compound & symmetry & case & theory & result & measured \\
\hline
MoCo2Al & No. 123 & - & SevenNet-0 (machine-learned potential) & Voigt–Reuss–Hill shear modulus 40.15 GPa; VRH Young's modulus 109.9 GPa; c11 173.4 GPa; c12 94.74 GPa; c13 130.7 GPa; c33 238.0 GPa & - \\
zinc-blende BP & F-43m & - & GGA-PBE & Voigt–Reuss–Hill shear modulus 162.2 GPa; VRH Young's modulus 364.7 GPa; c11 339.8 GPa; c12 72.80 GPa; c44 184.8 GPa & shear modulus = 157 GPa (polycrystal, derived from nanoindentation modulus and X-ray bulk modulus), Young's modulus = 324 GPa, C11 = 354 GPa (single crystal, picosecond interferometry at room temperature), C12 = 100 GPa (zincblende, 298 K, Brillouin scattering), C44 = 160 GPa (293 K) \\
β-CsCl & - & - & GGA-PBE & Voigt–Reuss–Hill shear modulus 6.65 GPa; VRH Young's modulus 17.13 GPa; c11 29.89 GPa; c12 5.35 GPa; c44 4.30 GPa & CsCl (Pm-3m): shear modulus = 10.1 GPa (298 K, Hill average of single-crystal elastic constants, ultrasonic); CsCl (cubic, Pm-3m): Young's modulus = 25 GPa (293 K, polycrystal average from single-crystal data) \\
antifluorite Na2Te & - & -1% [001] uniaxial strain & GGA-PBEsol & Voigt–Reuss–Hill shear modulus 11.36 GPa; VRH Young's modulus 28.78 GPa; elastic strain energy 0.263 meV per atom; σ_uniaxial (tensile > 0) -0.266 GPa; Poisson's ratio (Voigt–Reuss–Hill average) 0.266 & - \\
zinc-blende CdTe & - & pressure: 3 GPa & GGA-PBEsol & Voigt–Reuss–Hill shear modulus 12.60 GPa; VRH Young's modulus 35.12 GPa; c11 64.86 GPa; c12 50.45 GPa; c44 18.32 GPa & CdTe (F-43m) at ambient pressure: shear modulus = 14 GPa (polycrystal, 298 K), Young's modulus = 35.9 GPa (ceramic, 298 K, hot pressed); CdTe (zinc blende, F-43m) at ambient pressure: C11 = 53.3 GPa, C12 = 37.4 GPa (298 K); CdTe (zincblende, F-43m) at ambient pressure: C44 = 20.44 GPa (300 K) \\
TiMoN2 & No. 187 & - & MACE-MPA-0 (machine-learned potential) & Voigt–Reuss–Hill shear modulus 140.6 GPa; VRH Young's modulus 371.5 GPa; c11 580.6 GPa; c12 240.0 GPa; c13 189.9 GPa; c33 723.8 GPa & - \\
CsInSe2 & No. 140 & - & PET-OMAD-S (machine-learned potential) & Voigt–Reuss–Hill shear modulus 11.19 GPa; VRH Young's modulus 28.17 GPa; c11 34.70 GPa; c12 8.21 GPa; c13 6.27 GPa; c33 71.57 GPa & - \\
In2BP2As & No. 119 & - & GGA-PBEsol & Voigt–Reuss–Hill shear modulus 32.56 GPa; VRH Young's modulus 86.03 GPa; c11 121.0 GPa; c12 48.79 GPa; c13 61.99 GPa; c33 139.7 GPa & - \\
ordered Ge0.25Si0.75 & No. 42 & +1% [100] uniaxial strain & GGA-PBEsol & Voigt–Reuss–Hill shear modulus 41.11 GPa; VRH Young's modulus 104.8 GPa; elastic strain energy 1.040 meV per atom; σ_uniaxial (tensile > 0) 1.479 GPa; Poisson's ratio (Voigt–Reuss–Hill average) 0.274; polycrystalline P-wave velocity 6.666 km s⁻¹ & - \\
B3N2P & No. 119 & under biaxial strain of +2% in the (100) plane & GGA-PBEsol & Voigt–Reuss–Hill shear modulus 238.4 GPa; VRH Young's modulus 537.2 GPa; elastic strain energy 12.74 meV per atom; avg. in-plane stress (+ = tension) 13.05 GPa; Poisson's ratio (Voigt–Reuss–Hill average) 0.127 & - \\
ordered Sr0.25Ca0.75 & No. 221 & - & GGA-PBEsol & Voigt–Reuss–Hill shear modulus 7.44 GPa; VRH Young's modulus 19.34 GPa; highest Γ-point phonon frequency of the simulation cell 154.4 cm^-1; ΔE_mix vs. Fm-3m Ca and Fm-3m Sr 12.55 meV per atom; Poisson's ratio (Voigt–Reuss–Hill average) 0.300; polycrystalline P-wave velocity 3.609 km s⁻¹ & - \\
K4ZnAs2 & R-3m & - & PET-OMAD-S (machine-learned potential) & Voigt–Reuss–Hill shear modulus 6.31 GPa; VRH Young's modulus 16.67 GPa; c11 27.39 GPa; c12 9.34 GPa; c13 7.18 GPa; c33 37.51 GPa & - \\
Hg2ZnTe3 & I-4m2 & - & Stillinger-Weber (force field) & Voigt–Reuss–Hill shear modulus 15.85 GPa; VRH Young's modulus 42.62 GPa; c11 72.33 GPa; c12 29.73 GPa; c13 36.44 GPa; c33 61.07 GPa & - \\
orthorhombic SiS2 & Ibam & - & PBE+D3(BJ) & Voigt–Reuss–Hill shear modulus 7.80 GPa; VRH Young's modulus 20.33 GPa; Poisson's ratio (Voigt–Reuss–Hill average) 0.304 & - \\
ordered Cd0.5Zn0.5S & No. 115 & - & GGA-PBEsol & Voigt–Reuss–Hill shear modulus 24.25 GPa; VRH Young's modulus 65.15 GPa; c11 108.0 GPa; c12 37.51 GPa; c13 60.18 GPa & - \\
SrHCl & P4/nmm & - & GGA-PBEsol & Voigt–Reuss–Hill shear modulus 26.00 GPa; VRH Young's modulus 65.11 GPa; c11 82.29 GPa; c12 23.17 GPa; c13 30.65 GPa; c33 61.86 GPa & - \\